Calculated properties

With r²SCAN, we obtain for GdAsSe [P4/nmm] a volume of 22.8 Å³/atom. With PBE, we obtain for NiFeScO4 [Imma] a volume of 11.1 Å³/atom. With r²SCAN, we obtain for BaSr2Sb4 [Cmmm] a volume of 36.5 Å³/atom. Calculations on BaCdAu2(CN)6 [Imm2] with r²SCAN yield a volume of 24.1 Å³/atom. Calculations on Laves phase Mg2Cu3Si with PBE yield a volume of 14.4 Å³/atom. Calculations on Li2BaNiO4 [I-42m] with r²SCAN+U yield a volume of 12.8 Å³/atom. With r²SCAN+U+rVV10, we obtain for CsY5CoI8 [P4/m] a volume of 36.2 Å³/atom. With HSE06, we obtain for CaCdO2 [I41/amd] a volume of 13.4 Å³/atom. With r²SCAN, we obtain for Ni4P7 [R3] a volume of 14.4 Å³/atom. Calculations on AgAuI2 [C2/m] with r²SCAN+rVV10 yield a volume of 31.9 Å³/atom. With r²SCAN, we obtain for Li3CuSe2 [Ibam] a volume of 18.6 Å³/atom. Calculations on TbMg2 [P63/mmc] with PBE yield a volume of 26.1 Å³/atom. Experimentally, TbMg2 (P63/mmc) has a volume of 26.26 Å³/atom (diffraction).